First-principles data

Crystal  Symmetry  System  Theory  Result  lab value
ordered In₀.₅Ga₀.₅S₀.₂₅Se₀.₇₅  R3m  -  PBE+D3(BJ)  mh* (harmonic average over directions) 0.157 m_0  -
Ba₂TiSnO₆  Pmm2  +1% biaxial strain in the (010) plane, other dimensions held  DFT (PBE)  theoretical lowest direct bandgap 2.016 eV  -
ordered Sn₀.₅Si₀.₅O₂  C2/c  -  MACE-MPA-0+D3(BJ) (machine-learned potential)  lowest optical phonon frequency at Γ (imaginary shown as negative) -141.1 cm⁻¹  -
RuNiCuAl  P4mm  +1% uniaxial strain along [001]  DFT (PBEsol)  density of states within about 0.2 eV of the Fermi energy 0.977 states/eV per atom; ⟨vF⟩ 2.617 10⁵ m/s; ΔE vs. the undeformed cell 0.378 meV atom⁻¹  -
Rb₂CuInF₆  Fm3̄m  -  DFT (PBEsol)  average volume per atom 15.6 Å³ per atom  -
TiVSi  R3m  -  DFT (PBEsol)  ΔHf -0.11 eV atom⁻¹  -
ScTaC₂  R3̄m  -  DFT (PBEsol)  ΔHf -0.75 eV atom⁻¹  -
GaAlSb2  P-4m2  at 1 GPa  WC  theoretical lowest direct bandgap 0.370 eV  -
ordered PbS₀.₅Se₀.₅  C2/m  +2% biaxial strain in the (001) plane  DFT (PBEsol)  ΔE vs. the undeformed cell 6.751 meV atom⁻¹; average in-plane normal stress (+ tensile, − compressive) 1.984 GPa  -
zinc-blende AlAs  F4̄3m  +0.8% biaxial strain in the (110) plane  GLLB-SC  mh* (harmonic average over directions) 0.283 m_0  -
ordered WS₀.₂₅Se₁.₇₅  Pm  -0.5% biaxial strain in the (001) plane  PBE+D3(BJ)  first-shell W bond distance (max.) 2.540 angstrom; strain component in the direction normal to (001) 0.195 %  -
wurtzite CdTe  P6₃mc  started as Cmc21  r2SCAN meta-GGA  average volume per atom 35.3 Å³ per atom  CdTe (F-43m): volume 34.01 Å³/atom (diffraction)